DFT results

crystal	space group	system	method	remark	result	lab value
rhombohedral CoIr	#166	-	DFT (PBEsol)	-	electronic density of states near the Fermi level (within about 0.4 eV) 1.232 states/eV per atom; largest atomic spin magnetic moment 1.426 μB	-
trigonal Al$_5$GaN$_4$As$_2$	#156	(0001) biaxial strain, ε = +3%	DFT (PBE)	-	electronic density of states near the Fermi level (within about 0.4 eV) 0.090 states/eV per atom; energy relative to the unstrained structure 16.20 meV/atom; direction-averaged in-plane stress σ$_{ip}$ (positive for tension) 5.713 GPa	-
trigonal Ta$_3$Si$_3$C$_4$Ge$_2$	#156	20 GPa	LAK	-	electronic density of states near the Fermi level (within about 0.4 eV) 0.323 states/eV per atom	-
monoclinic PtPdGeSi	#6	-	DFT-LDA	-	electronic density of states near the Fermi level (within about 0.4 eV) 0.266 states/eV per atom	-
orthorhombic NiCoFe$_2$B$_2$	#28	(001) biaxial strain, ε = +1.5%	DFT (PBEsol)	-	electronic density of states near the Fermi level (within about 0.4 eV) 0.885 states/eV per atom; spin polarization P close to the Fermi level -31.47 %; largest atomic spin magnetic moment 1.826 μB; direction-averaged in-plane stress σ$_{ip}$ (positive for tension) 5.827 GPa	-
monoclinic W$_5$TaN$_6$	#6	-	r2SCAN meta-GGA	-	electronic density of states near the Fermi level (within about 0.4 eV) 0.437 states/eV per atom	-
orthorhombic Pd$_3$Be$_2$	#69	-	DFT (PBE)	doubtful: it relaxed to a cell whose proportions differ from the given one's by over 8%	electronic density of states near the Fermi level (within about 0.4 eV) 0.287 states/eV per atom	-
monoclinic NiOs$_3$Sb$_3$As$_5$	#6	(001) biaxial strain, ε = -1%	optB88-vdW	doubtful	electronic density of states near the Fermi level (within about 0.4 eV) 0.272 states/eV per atom	-
ZrTa3Si2	Pmc21	-	optB88-vdW	-	electronic density of states near the Fermi level (within about 0.4 eV) 0.601 states/eV per atom	-
orthorhombic MoWAsP	#25	-	DFT (PBEsol)	-	electronic density of states near the Fermi level (within about 0.4 eV) 0.475 states/eV per atom	-
infinite-layer FeSrO$_2$	-	FM spin arrangement	SCAN	-	electronic density of states near the Fermi level (within about 0.4 eV) 0.245 states/eV per atom; spin polarization P close to the Fermi level -55.66 %; largest atomic spin magnetic moment 3.329 μB	FeSrO2 (P4/mmm): ordered moment 3.6 μB (for Fe, 10 K, neutron powder diffraction)
orthorhombic TiPO$_4$	#63	(010) biaxial strain, ε = +0.5%	DFT (PBEsol)	doubtful	electronic density of states near the Fermi level (within about 0.4 eV) 0.272 states/eV per atom	-
InAuO	Cmme	-	r²SCAN+D3(BJ)	-	electronic density of states near the Fermi level (within about 0.4 eV) 0.123 states/eV per atom	-
monoclinic Mo$_3$Ta$_2$HfC$_6$	#6	applied [001]–[010] shear of +5.4%	DFT (PBE)	-	electronic density of states near the Fermi level (within about 0.4 eV) 0.379 states/eV per atom	-
monoclinic FeCo	#12	-	DFT-LDA	-	electronic density of states near the Fermi level (within about 0.4 eV) 0.789 states/eV per atom; spin polarization P close to the Fermi level -60.99 %; largest atomic spin magnetic moment 2.776 μB	FeCo (Pm-3m): ordered moment 2.9 μB (for Fe, ordered alloy, neutron diffraction and magnetometer)
cubic Ga$_3$In$_5$Ni$_4$	#215	-	DFT (PBEsol)	doubtful	electronic density of states near the Fermi level (within about 0.4 eV) 0.396 states/eV per atom	-
orthorhombic MoW$_2$S$_9$	#65	0.5 GPa	r2SCAN meta-GGA	-	electronic density of states near the Fermi level (within about 0.4 eV) 0.547 states/eV per atom	-
MgZn2-type Al$_2$Hf	-	(0001) biaxial strain, ε = -0.8%	DFT (PBEsol)	-	electronic density of states near the Fermi level (within about 0.4 eV) 0.342 states/eV per atom; energy relative to the unstrained structure 2.042 meV/atom; direction-averaged in-plane stress σ$_{ip}$ (positive for tension) -2.398 GPa	-
orthorhombic HfNb$_3$O$_8$	#65	-	DFT (PBE)	-	electronic density of states near the Fermi level (within about 0.4 eV) 0.528 states/eV per atom	-
Ti2CN	P3m1	+2.4% uniaxial strain along [0001], other dimensions held	DFT-LDA	-	electronic density of states near the Fermi level (within about 0.4 eV) 0.324 states/eV per atom	-
trigonal Al$_2$Cu$_9$Ni	#164	2.5 GPa	DFT-LDA	-	electronic density of states near the Fermi level (within about 0.4 eV) 0.367 states/eV per atom	-
trigonal MoTaHfC$_3$	#164	uniaxial strain ∥ [11$\bar{2}$0]: -2.25%	revTPSS	-	electronic density of states near the Fermi level (within about 0.4 eV) 0.341 states/eV per atom	-
tetragonal Co$_9$WTaTi	#99	-	DFT (PBEsol)	-	electronic density of states near the Fermi level (within about 0.4 eV) 1.038 states/eV per atom	-
tetragonal Mn$_2$CsP$_2$	#139	(110)-layered antiferromagnetic order	r2SCAN meta-GGA	-	electronic density of states near the Fermi level (within about 0.4 eV) 0.580 states/eV per atom; largest atomic spin magnetic moment 2.663 μB	Mn2CsP2 (I4/mmm): ordered moment 2.94 μB (for Mn, 3.5 K, neutron powder diffraction)